cubic spinel cadmium indate, -1% biaxial strain in the (110) plane; r2SCAN+D3(BJ)-ATM; calculated band gap 1.59 eV
Ir2Rh in P-3m1, trigonal; optB88-vdW; calculated band gap 0.00 eV
SrAl4O7 in C2/c, -2% uniaxial strain along [010]; HSE; calculated band gap 5.66 eV [experimental value: SrAl4O7 (C2/c): optical gap = 5.11 eV (powder, doped with 15% Dy3+, combustion synthesis, UV absorption)]
TlNaRb2I4 in P2/m, monoclinic; HSE; calculated band gap 4.12 eV
magnesium telluride in P42/mnm, tetragonal; B1WC; calculated band gap 3.32 eV [experimental value: MgTe (phase not stated): band gap = 3.6 eV]
face-centered cubic platinum, +1% uniaxial strain along [001]; HISS; calculated band gap 0.00 eV [experimental value: unstrained Pt (Fm-3m): band gap = 0 eV (a metal, no gap)]
ordered Cd0.8Zn0.2Se in I-4m2, tetragonal; GGA-PBEsol; calculated band gap 0.56 eV
AlPdNb in P63/mmc, hexagonal; optB86b-vdW; calculated band gap 0.00 eV
CoAuBi3 in P21/m, +1% biaxial strain in the (001) plane; HISS+SOC; calculated band gap 0.00 eV
GaRbF4 in P4/mmm, tetragonal; DD-RSH-CAM; calculated band gap 12.06 eV
Pb3SnSTeSe2 in Pmm2, orthorhombic, +2% uniaxial strain along [100], other dimensions held; r²SCAN; calculated band gap 0.47 eV
PtCa2O4 in Cmmm, orthorhombic; TPSS; calculated band gap 1.64 eV
Mn4Ce4SiGe3 in I4mm, tetragonal, at 5 GPa; GGA-PBEsol; calculated band gap 0.00 eV
PbBa4O5 in I4, tetragonal; HSE; calculated band gap 3.33 eV
PbHg5S2Te4 in P3m1, on the lattice of CdHg5S2Te4; DFT-LDA; calculated band gap 0.00 eV
TiCsO6Cl in P312, trigonal, -1.2% biaxial strain in the (0001) plane; r2SCAN-L; calculated band gap 1.29 eV
AlGaPbS4 in P4/nbm, tetragonal; CAM-B3LYP; calculated band gap 5.28 eV
BaSr2S3 in Immm; HSE; calculated band gap 2.52 eV
ZnSiPBi in I212121; ωB97X; calculated band gap 4.48 eV
Al4SrS7 in C2/c, monoclinic, +2% uniaxial strain along [010], other dimensions held; DD-RSH-CAM; calculated band gap 4.68 eV
ZnPb4S3Se2 in R3m, rhombohedral, on the lattice of Pb4CdS3Se2; MS-B86bl; calculated band gap 0.88 eV
SnHgYb in P63mc, hexagonal, +2% biaxial strain in the (0001) plane, other dimensions held; WC; calculated band gap 0.00 eV
ordered Sn0.1Ge0.3Si0.6 in Imm2, orthorhombic; r2SCAN+rVV10; calculated band gap 0.22 eV
Sn2Ge3 in Imma; DFT-LDA; calculated band gap 0.00 eV